Within HSE06@PBE, cubic caesium aluminate (Fd-3m, No. 227) is found to have a calculated E<sub>gap</sub> of 5.94 eV.
Within HSE06 hybrid DFT, a sheet of Ti2Si2S4TeSe3 (remark: doubtful: this k-mesh is coarse for a metal) is found to have a workfunction of 5.09 eV.
Mn2SiGe (P21) was studied in r2SCAN meta-GGA, where its calculated E<sub>gap</sub> equals 0.00 eV.
Within DFT-LDA, orthorhombic SnF<sub>2</sub>Br<sub>2</sub> (Cmmm, No. 65) (remark: doubtful) is found to have a reciprocal of the direction-averaged inverse hole effective mass of 1.711 m₀.
Within DFT-LDA, orthorhombic Cd<sub>2</sub>Zn<sub>2</sub>S<sub>3</sub>Se (Pmm2, No. 25) is found to have a calculated E<sub>gap</sub> of 1.04 eV.
Within MACE-MPA-0 (machine-learned potential), orthorhombic Al<sub>3</sub>PAsSb (Imm2, No. 44) (remark: without LO-TO splitting) is found to have a highest Γ-point phonon frequency of 374 1/cm.
Within r2SCAN meta-GGA, orthorhombic AgCuO<sub>4</sub> (Amm2, No. 38) is found to have an electronic density of states near the Fermi level (within about 0.2 eV) of 0.671 states/eV per atom.
rhombohedral ordered Cd<sub>0.6</sub>Zn<sub>0.4</sub>Se (R3m, No. 160) (+1.5% biaxial strain parallel to (11-20), zero out-of-plane strain) was studied in DFT (PBEsol), where its calculated E<sub>gap</sub> equals 0.44 eV. Experiment gives Cd0.6Zn0.4Se (alloy, hexagonal wurtzite, P63mc) a band gap of 2.2 eV (film, 300 K, optical transmission).
monoclinic Ag<sub>3</sub>Cu<sub>3</sub>Sn<sub>2</sub> (Pm, No. 6) (ε = +2% along [001], all other strain components zero) was studied in r2SCAN meta-GGA, where its average nearest-neighbor distance equals 2.744 Å, its shortest bond length from Sn to its first coordination sphere equals 2.706 Å and its longest Sn bond length in the first coordination shell equals 3.172 Å.
tetragonal Pt<sub>6</sub>AgIn (P4/mmm, No. 123) (+2% (110) biaxial strain) was studied in r2SCAN meta-GGA, where its cell parameter a equals 4.008 Å, its lattice constant c equals 8.110 Å, its ρ<sub>calc</sub> equals 17.77 g/cm3, its average nearest-neighbor distance equals 2.777 Å, its shortest bond length from Ag to its first coordination sphere equals 2.777 Å and its longest Ag bond length in the first coordination shell equals 2.890 Å.
Within Stillinger-Weber (force field), monoclinic CdZn<sub>3</sub>Se<sub>2</sub>Te<sub>2</sub> (Pm, No. 6) (-2.4% (001) biaxial strain) is found to have a volume of 26.0 Å3/atom.
orthorhombic Co<sub>5</sub>Ni<sub>3</sub>Ge<sub>4</sub> (Pmm2, No. 25) was studied in SevenNet-l3i5 (machine-learned potential) (remark: doubtful: it relaxed to a cell whose proportions differ from the given one's by over 8%), where its E<sub>f</sub> equals -0.21 eV atom⁻¹.
Within mBJ, rhombohedral Mg<sub>2</sub>Zn<sub>5</sub>S<sub>6</sub>Se (R3m, No. 160) (at the lattice parameters of Cd<sub>2</sub>Zn<sub>5</sub>S<sub>6</sub>Se) is found to have a calculated E<sub>gap</sub> of 3.13 eV.
Cd3SSeTe (P3m1) was studied in rSCAN, where its calculated E<sub>gap</sub> equals 0.00 eV.
Within DFT (PBE), Na2ZnGeO4 (Pmm2) is found to have a volume of 11.1 Å3/atom. Experiment gives Na2ZnGeO4 (Pc) a volume of 13.26 Å³/atom (diffraction).
CdZnSSe (P3m1) was studied in HSE06@PBE, where its calculated E<sub>gap</sub> equals 1.42 eV. As measured, Cd0.5Zn0.5S0.5Se0.5 (wurtzite, P63mc) has a band gap of 2.45 eV (film, 300 K, optical transmission).
Within r2SCAN meta-GGA, rhombohedral GeSc<sub>2</sub>Se<sub>2</sub>Te<sub>2</sub> (R3m, No. 160) (+3% biaxial strain parallel to (0001), zero out-of-plane strain) is found to have a calculated E<sub>gap</sub> of 0.00 eV.
Within rev-vdW-DF2, BiSbTe3 (R3m) (remark: doubtful: the gap is so narrow that the bands may be crossed or inverted) is found to have a calculated E<sub>gap</sub> of 0.08 eV.
orthorhombic WTiO<sub>4</sub> (Cmmm, No. 65) was studied in DFT (PBEsol), where its lowest Γ-point phonon frequency excluding acoustic modes (imaginary reported as negative) equals 140.8 1/cm.
1T-niobium(IV) selenide (-0.5% (0001) biaxial strain) was studied in DFT-LDA, where its calculated E<sub>gap</sub> equals 0.00 eV. Experimentally, unstrained NbSe2 (2H, P63/mmc) has a band gap of 0 eV (a metal, no gap).
Within B3PW91, monoclinic ordered Sn<sub>0.125</sub>Si<sub>0.875</sub> (Pm, No. 6) (+1% (001) biaxial strain) is found to have a calculated lowest direct bandgap of 1.142 eV.
wurtzite Si<sub>0.5</sub>Ge<sub>0.5</sub> (+2.4% uniaxial deformation along [11-20]) was studied in GFN1-xTB (tight binding), where its lowest Γ-point phonon frequency excluding acoustic modes (imaginary reported as negative) equals 62.56 1/cm.
trigonal ordered Sc<sub>0.5</sub>Ga<sub>0.5</sub>N (P3m1, No. 156) (+2% biaxial strain parallel to (11-20), zero out-of-plane strain) was studied in DFT (PBE), where its calculated E<sub>gap</sub> equals 1.88 eV.
Within r2SCAN meta-GGA, tetragonal Mg<sub>4</sub>CBr<sub>4</sub> (I4/mmm, No. 139) (pressure: 6 GPa) is found to have a calculated lowest direct bandgap of 1.795 eV.
Within DFT (PBEsol), rhombohedral AuAg<sub>3</sub>In (R3m, No. 160) (+3% (0001) biaxial strain) is found to have an electronic density of states near the Fermi level (within about 0.2 eV) of 0.317 states/eV per atom and a mean in-plane stress (negative in compression) of 3.721 GPa.
hexagonal IrPd<sub>3</sub> (P-6m2, No. 187) was studied in DFT (PBE), where its total density of states (TDOS) at E<sub>F</sub> equals 1.770 states/eV per atom.
orthorhombic ordered W<sub>0.5</sub>Mo<sub>0.5</sub>Se<sub>2</sub> (Pmma, No. 51) (+1% (100) biaxial strain) was studied in MACE-MPA-0+D3(BJ) (machine-learned potential), where its strain energy per atom equals 2.907 meV per atom and its mean in-plane stress (negative in compression) equals 2.232 GPa.
Within DFT-LDA, rhombohedral Sn<sub>2</sub>CGe (R3m, No. 160) (+1% uniaxial deformation along [1-100]) is found to have an electronic density of states near the Fermi level (within about 0.2 eV) of 0.166 states/eV per atom, a mean carrier speed at the Fermi energy of 4.331 10⁵ m/s, a strain energy per atom of 0.582 meV per atom and a tension-positive uniaxial stress of 0.871 GPa.
Within DFT (PBEsol), monoclinic HgZn<sub>4</sub>S<sub>3</sub>Se<sub>2</sub> (Cm, No. 8) (remark: doubtful: the gap is so narrow that the bands may be inverted) is found to have a reciprocal of the direction-averaged inverse hole effective mass of 0.185 m₀.
orthorhombic Mg<sub>14</sub>VGa (Amm2, No. 38) was studied in DFT (PBEsol), where its E<sub>f</sub> equals 0.07 eV atom⁻¹.
Sr2ZrSnO6 (I4/m) (+1.5% biaxial strain in the (001) plane, other dimensions held) was studied in r²SCAN+rVV10, where its calculated lowest direct bandgap equals 4.521 eV.
orthorhombic Cs<sub>3</sub>Rb<sub>3</sub>O<sub>2</sub>Br<sub>2</sub> (Fmmm, No. 69) (+3% (001) biaxial strain) was studied in SevenNet-l3i5 (machine-learned potential), where its strain energy per atom equals 6.452 meV per atom and its mean in-plane stress (negative in compression) equals 0.848 GPa.